formula	space group	system	theory	remark	result	measured
SnGe	F222, #22	-	DFT-PBEsol	-	density of states within about 0.2 eV of the Fermi level 0.456 states/eV per atom	-
Ge2Sc2STe4	Cm, #8	-	PW91	doubtful	hole mass (harmonic mean over directions) 0.390 m_e	-
Ru2HgSi	P4/mmm, #123	uniaxial [110] strain of -2.4%	DFT-PBEsol	-	lattice constant a 2.902 Å; lattice constant c 6.850 Å; density 12.41 g/cm³; mean distance to the nearest neighbour 2.550 Å; shortest distance from Si to its first shell of neighbours 2.439 Å; longest distance from Si to its first shell of neighbours 2.495 Å	-
Ca5V5O14	P1, #1	-	PBE+U	-	lattice constant a 5.542 Å; lattice constant b 5.560 Å; lattice constant c 11.54 Å	-
HfZr3O8	C222, #21	biaxially strained by -1.5% in the (100) plane	DFT (LDA)	-	longest distance from Zr to its first shell of neighbours 2.122 Å; strain normal to the (100) plane 1.941 %	-
W2Mo	Fmmm, #69	-	DFT-PBE	-	lattice constant a 3.176 Å; lattice constant b 4.507 Å; lattice constant c 13.45 Å; density 15.99 g/cm³; mean distance to the nearest neighbour 2.745 Å; shortest distance from W to its first shell of neighbours 2.745 Å	-
SnMoSe4	P-6m2, #187	-	DFT (LDA)	-	density of states within about 0.2 eV of the Fermi level 0.301 states/eV per atom	-
Ge2N2O	Imm2	+3% uniaxial strain along [010], other dimensions held	PBEsol+D3(BJ)	-	hole mass (harmonic mean over directions) 1.436 m_e; energy relative to the unstrained cell 5.312 meV/atom; uniaxial stress, positive in tension 4.408 GPa	-
GaAl4PAs4	R3m, #160	biaxially strained by -2% in the (0001) plane	DFT-PBE	-	static dielectric constant 11.7	-
InGaBi2	R3m	-	SevenNet-0 (machine-learned potential)	-	volume 36.9 Å³/atom	-
Ga5AlAs6	P3m1	+1.6% uniaxial strain along [1-100]	GFN1-xTB (tight binding)	-	volume 23.9 Å³/atom	-
HfZrNbN3	P3m1, #156	+2.4% (0001) biaxial strain, out-of-plane dimension fixed	DFT (r2SCAN)	-	calculated band gap 0.00 eV	-
GeSc2Se2Te2	Imm2	-	MACE-MPA-0 (machine-learned potential)	-	volume 27.2 Å³/atom	-
ZrTi9Ge6	Amm2, #38	biaxially strained by +1.6% in the (010) plane	vdW-DF-cx	-	density of states within about 0.4 eV of the Fermi level 0.757 states/eV per atom	-
wurtzite ZnS	P63mc, #186	-	MACE-MPA-0 (machine-learned potential)	-	volume 20.3 Å³/atom	volume 19.81 Å³/atom (diffraction)
CoPb2TeO6	Fm-3m	-	DFT-PBEsol	not the ground state	formation energy -1.08 eV/atom	-
Cd5S4Se	Imm2	+2.4% uniaxial strain along [001]	DFT-PBEsol	-	electron effective mass 0.10 m_e	-
Ge2Bi2STe4	Cm, #8	-	DFT-PBEsol	-	volume 30.4 Å³/atom	-
HfZrTi2Si4	Pmmm	at 10 GPa	DFT (r2SCAN)	-	longest distance from Ti to its first shell of neighbours 2.835 Å; change in volume -7.268 %	-
B2 TaRu	Pm-3m	-	DFT (LDA)	-	density of states within about 0.2 eV of the Fermi level 1.439 states/eV per atom; mean Fermi velocity 3.268 10⁵ m/s	-
Cu2O	Pn-3m	-	DFT (LDA)	-	Poisson's ratio (Hill average) 0.489; longitudinal speed of sound in a polycrystal 4.844 km/s; transverse speed of sound in a polycrystal 0.721 km/s; elastic Debye temperature 106.5 K	Poisson's ratio 0.453 (Cu2O type, 293 K, Hill average from single-crystal elastic constants, ultrasonic pulse), longitudinal speed of sound 4.5 km/s (single crystal), Debye temperature 188 K (cuprite, 298 K)
Ir2RhCoAl4	P4/mmm, #123	-	DFT (LDA)	-	density of states within about 0.2 eV of the Fermi level 0.321 states/eV per atom; spin polarisation near the Fermi level 9.76 %; largest spin moment on one atom 0.287 μB	-
BaMoO3	Cmcm, #63	-	MACE-MPA-0 (machine-learned potential)	-	volume 14.7 Å³/atom	-
BiNbC2	P63mc	at 0.5 GPa	PBE+D3(BJ)	doubtful: the gap is so narrow that the bands may be inverted	hole mass (harmonic mean over directions) 0.331 m_e	-